Simulation summary

CoNi3Si8 (No. 12)
functional: GFN1-xTB (tight binding)
volume: 15 Å³/atom

ScMn2Sb2 (No. 164), -2.4% biaxial strain in the (0001) plane
functional: MACE-MPA-0 (machine-learned potential)
volume: 21 Å³/atom

2H-CuAlO2, at 4 GPa
functional: rigid-ion Morse (force field)
volume: 10 Å³/atom
observed: CuAlO2 (P63/mmc) at ambient pressure: volume 9.99 Å³/atom (diffraction)

dhcp Co (P63/mmc)
functional: DFT (r2SCAN)
volume: 11 Å³/atom
observed: Co (Fm-3m): volume 11.13 Å³/atom (291 K, diffraction)

NaAs (P212121)
functional: PBEsol+D3(BJ)
volume: 22 Å³/atom

SiO2 (Fd-3m)
functional: DFT (PBE)
volume: 18 Å³/atom
observed: volume 15.04 Å³/atom (diffraction)

beta-InSe, +1.5% biaxial strain in the (0001) plane
functional: PBE+D3(BJ)
volume: 30 Å³/atom

Fe5Co (No. 164)
functional: MACE-MPA-0 (machine-learned potential)
volume: 12 Å³/atom

diamond-cubic Ge, at 8 GPa
functional: DFT (PBEsol)
volume: 21 Å³/atom
observed: Ge (Fd-3m) at ambient pressure: volume 22.64 Å³/atom (298 K, diffraction)

In3Al3N5P (No. 156)
functional: DFT (PBEsol)
volume: 14 Å³/atom

ordered Ge0.5Si0.5O2 (No. 4), at 6 GPa
functional: MACE-MPA-0 (machine-learned potential)
volume: 13 Å³/atom

2H-Ag, -0.5% uniaxial strain along [0001]
functional: EAM (force field)
volume: 17 Å³/atom
observed: unstrained Ag (P63/mmc): volume 17.81 Å³/atom (diffraction)

MnFeCo6 (No. 123), +0.8% biaxial strain in the (110) plane
functional: MEAM (force field)
volume: 11 Å³/atom

InRuSn4 (No. 140)
functional: DFT (PBE)
volume: 24 Å³/atom

CdAlInTe4 (No. 82), at 1 GPa
functional: PET-OMat-S+D3(BJ) (machine-learned potential)
volume: 32 Å³/atom

HfWN2 (P-6m2), at 8 GPa
functional: DFT (r2SCAN)
volume: 11 Å³/atom

ordered Ta0.5Nb0.5N (No. 44), +3% biaxial strain in the (001) plane
functional: DFT-LDA
volume: 11 Å³/atom

NdNiPdAl3 (No. 194)
functional: PET-OMat-S (machine-learned potential)
volume: 18 Å³/atom

BaSrTi2O6 (No. 38), at 2 GPa
functional: DFT (PBEsol)
volume: 12 Å³/atom

MoSi2-type OsAl2, -1.6% biaxial strain in the (001) plane
functional: DFT (PBEsol)
volume: 13 Å³/atom

Fe3Co2Ni (No. 65), +1.5% uniaxial strain along [100]
functional: EAM (force field)
remark: doubtful: it relaxed to a cell whose proportions differ from the given one's by over 8%
volume: 11 Å³/atom

ordered CdTe0.75Se0.25 (No. 215)
functional: PET-OMAD-S (machine-learned potential)
volume: 33 Å³/atom

ordered Cd0.5Hg0.5S (No. 8), -1% uniaxial strain along [100]
functional: DFT (r2SCAN)
volume: 26 Å³/atom

BiVS4 (No. 187), spins alternating (10-10) planes
functional: PBE+D3(BJ)
volume: 19 Å³/atom

Zr3BC2 (No. 139), at 16 GPa
functional: DFT (PBE)
volume: 13 Å³/atom

ordered Cd0.5Zn0.5S (No. 156), +2% biaxial strain in the (0001) plane
functional: PET-OMat-S (machine-learned potential)
volume: 24 Å³/atom

ordered Zr0.25Ti0.75O2 (No. 21), +2.4% biaxial strain in the (010) plane
functional: DFT (PBE)
volume: 13 Å³/atom

NaTlMnO2 (No. 14)
functional: PBE+U
volume: 16 Å³/atom

Al2TeO6 (No. 113)
functional: MACE-MPA-0+D3(BJ) (machine-learned potential)
volume: 10 Å³/atom

PdCuAuGe (No. 216), at 5 GPa
functional: DFT-LDA
volume: 14 Å³/atom

YLuSi2O7 (No. 5)
functional: MACE-MPA-0+D3(BJ) (machine-learned potential)
volume: 13 Å³/atom

GeSb2Te4 (No. 119), at 2 GPa
functional: MACE-MPA-0 (machine-learned potential)
volume: 31 Å³/atom